First-principles data

AlInCu2Se4 (I-4, No. 82)
functional: DFT-r2SCAN
volume per atom: 23.1 Å³/atom

double perovskite MgLa2GeO6
functional: DFT-r2SCAN
volume per atom: 11.7 Å³/atom

NbNpO4 (C2/c, No. 15)
functional: DFT-r2SCAN
volume per atom: 13.3 Å³/atom

RhCoMn2As2 (Pm, No. 6)
functional: DFT-r2SCAN
volume per atom: 14.1 Å³/atom

V5Ti (C2/m, No. 12)
functional: DFT-r2SCAN
volume per atom: 14.4 Å³/atom

Cu3Au-type Zn3Ti
functional: DFT-r2SCAN
volume per atom: 14.6 Å³/atom
measured: volume = 15.20 Å³/atom (diffraction)

TiZrPb2O6 (P4mm, No. 99)
functional: DFT-r2SCAN
volume per atom: 13.8 Å³/atom

Al3Th2Si (Pmm2, No. 25)
functional: DFT-r2SCAN
volume per atom: 22.6 Å³/atom

Ru2Ba3O7 (I4/mmm, No. 139)
functional: DFT-r2SCAN
volume per atom: 14.4 Å³/atom

NiFe2 (Cmcm, No. 63)
functional: DFT-r2SCAN
volume per atom: 11.6 Å³/atom

ThTb3C2 (R-3m, No. 166)
functional: r²SCAN+rVV10
volume per atom: 23.5 Å³/atom

Mn3Ca2O8 (C2/m, No. 12)
functional: DFT-r2SCAN
volume per atom: 11.4 Å³/atom
measured: volume = 11.53 Å³/atom (diffraction)

K3BS3 (P2_1/c, No. 14)
functional: DFT-r2SCAN
volume per atom: 26.4 Å³/atom
measured: volume = 25.76 Å³/atom (diffraction)

V2TiO4 (Fd-3m, No. 227)
functional: PBE0
volume per atom: 10.9 Å³/atom

MgTi2O4 (R3m)
functional: DFT-r2SCAN
volume per atom: 10.9 Å³/atom

C18H5BO2NSClF10 (P-1)
functional: HSE06+D3
volume per atom: 12.3 Å³/atom

9R-MnBaO3
functional: r²SCAN+U
volume per atom: 13.0 Å³/atom
measured: volume = 12.93 Å³/atom (diffraction)

Ru2ThB2 (Fddd, No. 70)
functional: DFT-r2SCAN
volume per atom: 14.9 Å³/atom

BaIn2Te2S2 (C2)
functional: r²SCAN+rVV10
volume per atom: 33.4 Å³/atom

Ta2TeSe2 (P2_1/m, No. 11)
functional: DFT-r2SCAN
volume per atom: 22.0 Å³/atom

IrSbSe4 (Pnma, No. 62)
functional: vdW-DF-cx
volume per atom: 22.7 Å³/atom

Ba3SrI8 (I4/mmm)
functional: DFT-r2SCAN
volume per atom: 46.9 Å³/atom

Cr2C (Pbcn, No. 60)
functional: DFT-PBEsol
volume per atom: 9.5 Å³/atom

HgCd2 (I4/mmm)
functional: DFT-r2SCAN
volume per atom: 22.8 Å³/atom

InMg2 (P-62m, No. 189)
functional: DFT-r2SCAN
volume per atom: 22.6 Å³/atom

MnRb3O3 (P2_1/c, No. 14)
functional: r²SCAN+U
volume per atom: 20.3 Å³/atom

Rh4Si3As (Pm, No. 6)
functional: r²SCAN+rVV10
volume per atom: 14.1 Å³/atom

Zr3Ge2 (P4/mbm, No. 127)
functional: DFT-r2SCAN
volume per atom: 19.5 Å³/atom

BiAuCa (P6_3mc, No. 186)
functional: DFT-r2SCAN
volume per atom: 26.2 Å³/atom
measured: BiAuCa (F-43m): volume = 26.80 Å³/atom (diffraction)

Zn4Rh3Ni (P4/mmm, No. 123)
functional: DFT-r2SCAN
volume per atom: 12.9 Å³/atom

In2SbP (I-42d, No. 122)
functional: r²SCAN+rVV10
volume per atom: 29.7 Å³/atom

SnMgCu2S4 (I-42m, No. 121)
functional: DFT-r2SCAN
volume per atom: 20.6 Å³/atom